Calculated properties

[r2SCAN meta-GGA] ZrTaOs in Imma, no. 74: heat of formation = -0.45 eV per atom
[r²SCAN+rVV10] KCuTiTe₃ in P2₁/m, no. 11: net magnetic moment μ = 0.00 μB/atom
[r2SCAN meta-GGA] K₂SnTe₃ in P1̄, no. 2, (110) slab: ionisation energy = 4.90 eV
[r2SCAN meta-GGA] Ba₂Ag₃In in Cm, no. 8, (001) slab: surface energy σ = 0.44 J/m2
[r2SCAN meta-GGA] SrRh3P2 in C2/m: average volume per atom = 16.1 Å^3/atom
[a calculation of effective masses (r²SCAN on HSE06's structure, without spin-orbit coupling)] La₃CdAlS₇ in P6₃, no. 173: splitting between the spin-up and spin-down conduction band minima = 0.00 eV, CB to CB+1 separation ΔE at the CBM k-point = 0.41 eV, smallest energy separation to the next band among states near the valence band maximum = 0.00 eV, hole effective mass in the lightest direction = 1.86 m_0, mh* along the heaviest direction = 2.85 m_0, abs(Ev↑ − Ev↓) = 0.00 eV
[HSE06 hybrid DFT] Bi2InNbO7 in Imma: calculated bandgap energy = 3.10 eV [experiment: Bi2InNbO7 (Fd-3m): optical gap = 2.7 eV (powder, diffuse reflectance)]
[an optimally tuned hybrid (PBE-based)] Zn₂NCl in Pna2₁, no. 33: tuned fraction of short-range exact exchange = 22.8 %, spread of the WF selected for tuning = 1.55 Å²
[r2SCAN meta-GGA] Hf₄NiBi₂ in I4/mcm, no. 140: mass density = 12.65 g/cm3, decomposition energy ΔEd (compound minus competing phases) = 10 meV/atom, cohesion energy = 5.26 eV per atom, density of states at the Fermi level = 0.87 per eV per atom
[r2SCAN meta-GGA] Rb₈KNa₁₅Sb₈Se₃₂ in I4̄, no. 82, (101) slab (remark: may be polar): surface energy σ = 0.35 J/m2
[HSE06 hybrid DFT] CuInSeS in Cc, no. 9: calculated smallest direct gap = 1.08 eV, calculated band-gap energy (incl. SOC) = 1.05 eV, mass density = 5.19 g/cm3, decomposition energy ΔEd (compound minus competing phases) = 3 meV/atom [experiment: CuInSeS (I-42d): band gap = 1.25 eV (powder, diffuse reflectance); CuInSeS (alloy, I-42d): band gap = 1.2 eV]
[r2SCAN meta-GGA] Rb₂ZnGeSe₄ in I4̄2m, no. 121: mass density = 4.55 g/cm3, decomposition energy ΔEd (compound minus competing phases) = 24 meV/atom, cohesion energy = 3.08 eV per atom
[r2SCAN meta-GGA] TiGeO₄ in Cmmm, no. 65, (010) slab: ionisation energy = 7.83 eV
[r2SCAN meta-GGA] BaIrIn₂ in Cmcm, no. 63, (010) slab: surface energy σ = 0.65 J/m2
[r²SCAN+rVV10] Mg₄Nb₆O₁₉ in I23, no. 197: calculated bandgap energy = 2.83 eV
[the study of a defect (r²SCAN, against HSE06's band edges)] Cd₂SnSiP₄ in I4̄, no. 82, Ag substitutional on Cd: defect formation energy at mid-gap under the most favorable growth conditions = 0.47 eV
[r2SCAN meta-GGA] Ti₂Be₃Zn in P6₃/mmc, no. 194: K0 = 127 GPa
[derived from HSE06, and from the study of doping limits (r²SCAN, against HSE06's band edges)] LiBa2ReN4 in P21/m: doping-limit window width = 2.73 eV
[r²SCAN+U+rVV10] MnGe₂I₆ in P3̄1m, no. 162: heat of formation = -0.49 eV per atom
[r2SCAN meta-GGA] Fe₂Pd₆Cu in Fmmm, no. 69, neutral missing Fe atom: vacancy-induced Δμ_tot = -3.64 μB
[r2SCAN meta-GGA] PbO₂ (lead(IV) oxide) in Pnma, no. 62: heat of formation = -0.90 eV per atom [experiment: PbO2 (plattnerite, P42/mnm): formation enthalpy = -277.4 kJ/mol (298.15 K)]
[r²SCAN+rVV10] K3Ta(O2)4 in I-42m: net magnetic moment μ = 0.00 μB/atom
[r2SCAN meta-GGA] ScNiSn in Pnma, (100) surface, no spin: work function φ = 2.93 eV
[r2SCAN meta-GGA] Fe₂Co₃Ga in P3̄m1, no. 164, (112̄0) slab: work function φ = 4.78 eV
[r2SCAN meta-GGA] KRh₂As₂ in I4/mmm, no. 139: heat of formation = -0.71 eV per atom
[r²SCAN0] Ba16O15Cl in Im-3m: net magnetic moment μ = 0.00 μB/atom
[r2SCAN meta-GGA] LiLa8Ag7O16 in P-1, (-121) surface: surface energy σ = 0.57 J/m2
[r2SCAN meta-GGA] Ga₇AlP₈ in F4̄3m, no. 216, (110) slab: surface energy σ = 0.93 J/m2
[r2SCAN meta-GGA] YSc₂N₃ in P3̄m1, no. 164: modulus of rigidity = 147 GPa, E-modulus = 353 GPa
[r²SCANh] stannite-type copper magnesium tin sulfide: heat of formation = -0.77 eV per atom
[r²SCAN+rVV10] Hf₃Si in P4₂/n, no. 86, (130) slab: surface energy σ = 2.35 J/m2
[G₀W₀@r²SCAN, before the exciton] CaSnF6 in R-3: calculated fundamental gap from G0W0 without electron–hole interaction = 10.66 eV